{"compound": "BaRuCoO₆", "space_group": "P-31m", "method": "DFT-PBEsol", "volume per atom [A^3/atom]": 14.0}
{"compound": "GdPd₂In₃", "space_group": "P6/mmm", "method": "rVV10+U", "density of states N(E) averaged over approximately EF ± 0.2 eV [states/eV per atom]": 0.432, "spin polarization near EF [%]": -5.32, "largest local spin magnetic moment μ_spin [μ_B]": 6.936}
{"compound": "YScAu2Ge2", "space_group": "P3m1", "method": "DFT-r2SCAN", "unit cell dimension a [angstrom]": 4.374, "unit-cell edge length c [angstrom]": 7.158, "density ρ [g/cm^3]": 9.426, "mean nearest-neighbour (NN) spacing [angstrom]": 2.704}
{"compound": "Zn₃CuS₄", "space_group": "P-43m", "system": "+1% uniaxial strain along [111]", "method": "DFT-r2SCAN", "volume per atom [A^3/atom]": 19.1}
{"compound": "NbNi₈", "space_group": "I4/mmm", "method": "BEEF-vdW", "remark": "doubtful: it includes the strain energy of another functional's geometry", "formation enthalpy [eV atom⁻¹]": -0.11}
{"compound": "Al₂SSeTe", "space_group": "P1", "method": "r2SCAN50", "absorption edge at α = 10 μm⁻¹ [eV]": 6.025, "optical reflectivity at a wavelength of 589 nm [%]": 13.29, "index of refraction at 589 nm": 2.148, "k (589 nm)": 0.000, "index of refraction at 193 nm": 3.103, "k (193 nm)": 0.384}
{"compound": "Mg4Sn3", "space_group": "Immm", "method": "DFT-HSE06", "volume per atom [A^3/atom]": 23.4}
{"compound": "Pt₂Nb₂MoWS₁₂", "space_group": "C2", "method": "rev-vdW-DF2", "density of states N(E) averaged over approximately EF ± 0.4 eV [states/eV per atom]": 0.501}
{"compound": "CsOsF₆", "space_group": "R-3m", "system": "+1% uniaxial strain along [1-100]", "method": "AM05", "largest local spin magnetic moment μ_spin [μ_B]": 1.954, "energy difference ΔE with respect to the unstrained lattice [meV atom⁻¹]": 0.111, "uniaxial stress (tension positive) [GPa]": 0.197}
{"compound": "TiNbMoCu", "space_group": "Pmmm", "method": "DFT (LDA)", "theoretical energy gap [eV]": 0.00}
{"compound": "Fe₄CoBi₄", "space_group": "I4/m", "method": "SOGGA", "density of states N(E) averaged over approximately EF ± 0.2 eV [states/eV per atom]": 0.800, "spin polarization near EF [%]": -35.01, "largest local spin magnetic moment μ_spin [μ_B]": 2.539}
{"compound": "RuCo4Al5", "space_group": "P4/mmm", "method": "DFT-r2SCAN", "volume per atom [A^3/atom]": 11.7}
{"compound": "Ru₄LiGaGe₂", "space_group": "P4/mmm", "method": "SCAN", "remark": "doubtful: it includes the strain energy of another functional's geometry", "formation enthalpy [eV atom⁻¹]": -0.24}
{"compound": "PbZn3Se3Te", "space_group": "Pmm2", "method": "PET-OMAD-S (machine-learned potential)", "lowest optical phonon frequency at Γ (imaginary shown as negative) [cm^-1]": 28.09}
{"compound": "EuPt", "space_group": "Cmcm", "method": "PET-OMat-S (machine-learned potential)", "remark": "without LO-TO splitting", "maximum zone-center phonon frequency (no LO-TO splitting) [cm^-1]": 114}
{"compound": "tetragonal SrTiO₃", "system": "-3% biaxial strain in the (001) plane", "experimental value": "unstrained SrTiO3 (I4/mcm): volume = 11.84 Å³/atom (diffraction)", "method": "MACE-MPA-0 (machine-learned potential)", "volume per atom [A^3/atom]": 11.8}
{"compound": "MgCdZnSe₃", "space_group": "P6₃mc", "system": "at 3 GPa", "method": "DFT-PBEsol", "volume per atom [A^3/atom]": 24.2}
{"compound": "NbSe₂Cl₂", "system": "ultrathin sheet, +2% uniaxial strain in its plane, at right angles to a shortest lattice vector, other dimensions held", "method": "DFT-PBEsol", "electron affinity [eV]": 4.23}
{"compound": "In₂AsP", "space_group": "P4/mmm", "system": "+1.5% shear strain between [001] and [110]", "method": "DFT-PBEsol", "density of states N(E) averaged over approximately EF ± 0.2 eV [states/eV per atom]": 0.566}
{"compound": "GdTlS₂", "space_group": "R-3m", "method": "MACE-MPA-0 (machine-learned potential)", "formation enthalpy [eV atom⁻¹]": -1.50}
{"compound": "CaCoPdGe₂", "space_group": "I-4m2", "method": "PET-OMat-S (machine-learned potential)", "formation enthalpy [eV atom⁻¹]": -0.54}
{"compound": "P₄SO₇", "space_group": "P-1", "method": "r2SCAN+D3(BJ)", "volume per atom [A^3/atom]": 14.8}
{"compound": "Sr₄Ag₆AlGa", "space_group": "Fmm2", "method": "PET-OMAD-S (machine-learned potential)", "volume per atom [A^3/atom]": 25.5}
{"compound": "Ti₂Ta₅", "space_group": "R-3m", "method": "DFT-HSE06", "remark": "doubtful: it includes the strain energy of another functional's geometry", "formation enthalpy [eV atom⁻¹]": 0.07}